First-principles data

Task: estimate the GGA-PBEsol result for Rb2K3AgO2Te (Pmm2) (+2% biaxial strain in the (100) plane).
Answer: calculated energy gap 1.4 eV

Task: estimate the r²SCAN result for BeZnSeTe (Pmm2) (+3.6% uniaxial strain along [001]).
Answer: calculated energy gap 1.8 eV

Task: estimate the HISS+SOC result for Cu3In2 (C2/m).
Answer: calculated energy gap 0.0 eV

Task: estimate the LDA result for Sc2ZnGeO6 (R3) (+3.6% [11-20]/[1-100] shear strain).
Answer: calculated energy gap 3.4 eV

Task: estimate the PBEsol0 result for ordered Al0.75In0.25N (P-43m).
Answer: calculated energy gap 4.4 eV

Task: estimate the HSE result for CaN2 (I4/mmm).
Answer: calculated energy gap 0.0 eV

Experiment gives TiSe2 (1T, normal state (1x1x1), P-3m1) a band gap of 0.07 eV (300 K, earlier equilibrium experiments).
Q: What does LDA give for TiSe2 (Pbcn)?
A: The calculated energy gap is 0.0 eV.

Q: What does HSE give for Sn2Pb3Se2Te3 (R3m)?
A: The calculated energy gap is 0.6 eV.